Simulation summary

Ni₆BSi₂ [P6̄2m, no. 189] by PET-OMat-S (machine-learned potential) => mean atomic volume 10.3 Å³ per atom; vs experiment: volume 10.38 Å³/atom (diffraction)
CrPdOSe [Pm, no. 6], +1.5% uniaxial strain along [100] by DFT (LDA) => mean atomic volume 13.6 Å³ per atom
In₅GaAs₆ [P3m1, no. 156] by DFT (LDA) => mean atomic volume 26.8 Å³ per atom
TaPtSe₄ [P2/m, no. 10], at 1 GPa by PBE+D3(BJ) => mean atomic volume 21.2 Å³ per atom
BaSr2Hf3O9 [P-3m1] by DFT-PBE => mean atomic volume 14.5 Å³ per atom
PtAuSn₈ [C222, no. 21], -2.4% biaxial strain in the (010) plane by DFT-PBE => mean atomic volume 25.0 Å³ per atom
Ni [I4/mmm], at 2 GPa by EAM (force field) => mean atomic volume 10.7 Å³ per atom; vs experiment: Ni (Fm-3m) at ambient pressure: volume 10.94 Å³/atom (diffraction)
Al₃As₂Sb [Imm2, no. 44], +0.8% uniaxial strain along [100] by DFT (LDA) => mean atomic volume 24.3 Å³ per atom
ordered NiGe₀.₂₅Si₀.₇₅ [R3, no. 146], -0.5% biaxial strain in the (11-20) plane by RPBE => mean atomic volume 12.2 Å³ per atom
GeSc₂SeTe₃ [Imm2, no. 44] by DFT-PBEsol => mean atomic volume 26.8 Å³ per atom
BAl₃As₄ [Amm2, no. 38], +1.5% biaxial strain in the (100) plane by GFN1-xTB (tight binding) => mean atomic volume 19.8 Å³ per atom
CdS [P6̄m2, no. 187] by r²SCAN+D3(BJ) => mean atomic volume 20.6 Å³ per atom; vs experiment: CdS (F-43m): volume 24.81 Å³/atom (diffraction)
Al₃NPAs [P3m1, no. 156], +2.4% uniaxial strain along [0001] by DFT-PBEsol => mean atomic volume 17.7 Å³ per atom
HfN [P6₃/mmc, no. 194], -1.5% biaxial strain in the (0001) plane by PET-MAD-S 1.6 (machine-learned potential) => mean atomic volume 11.2 Å³ per atom; vs experiment: unstrained HfN (Fm-3m): volume 11.53 Å³/atom (diffraction)
anatase-type ZrO₂ by rigid-ion Morse (force field) => mean atomic volume 14.2 Å³ per atom; vs experiment: ZrO2 (P21/c): volume 11.72 Å³/atom (diffraction)
RbSnBr2I [P4/mmm] by DFT-PBE => mean atomic volume 43.3 Å³ per atom
Mg₂LaTaO₆ [R3̄, no. 148] by MACE-MPA-0+D3(BJ) (machine-learned potential) => mean atomic volume 12.9 Å³ per atom
SnPtS₂Se₂ [Pm, no. 6], +2.4% uniaxial strain along [010] by PBE+D3(BJ) => mean atomic volume 21.4 Å³ per atom
SrCaSn₂O₆ [P4/mmm, no. 123] by DFT-PBEsol => mean atomic volume 13.2 Å³ per atom
w-BN [P63mc] by DFT-PBE => mean atomic volume 6.0 Å³ per atom; vs experiment: BN (F-43m): volume 5.91 Å³/atom (diffraction)
MnTiO₂Br₂ [Pmm2, no. 25], +2% biaxial strain in the (001) plane by rev-vdW-DF2 => mean atomic volume 19.1 Å³ per atom
MnFeCo3Ni3 [P-4m2], +2.4% biaxial strain in the (001) plane by MEAM (force field) => mean atomic volume 11.5 Å³ per atom
La3Si2N3O4 [Immm], +2.25% biaxial strain in the (001) plane by MACE-MPA-0 (machine-learned potential) => mean atomic volume 12.3 Å³ per atom
W₃ReTe₈ [P6̄m2, no. 187], at 4.5 GPa by rVV10 => mean atomic volume 24.5 Å³ per atom
NaGe₂N₃ [Cmc2₁, no. 36], -1.5% uniaxial strain along [010] by r²SCAN+D3(BJ)-ATM => mean atomic volume 12.0 Å³ per atom
ordered CdS₀.₈Te₀.₂ [R3m, no. 160], +1.5% uniaxial strain along [0001] by SevenNet-0 (machine-learned potential) => mean atomic volume 28.2 Å³ per atom
Ba4Bi3 [I-43d] by DFT-PBEsol => mean atomic volume 41.7 Å³ per atom; vs experiment: volume 41.94 Å³/atom (diffraction)
SrSc₂ZrO₆ [P4/mmm, no. 123] by DFT-PBEsol => mean atomic volume 12.5 Å³ per atom
Cd2Ge2S3Te [Pmmm] by DFT-PBEsol => mean atomic volume 21.3 Å³ per atom
RuCoSi₄ [P4/mmm, no. 123], at 4 GPa by DFT-PBE => mean atomic volume 13.6 Å³ per atom
Co₂Al [P3̄m1, no. 164] by DFT-PBEsol => mean atomic volume 11.1 Å³ per atom
MgSiO₃ [R32, no. 155] by WC => mean atomic volume 8.8 Å³ per atom; vs experiment: MgSiO3 (Pbca): volume 10.43 Å³/atom (diffraction)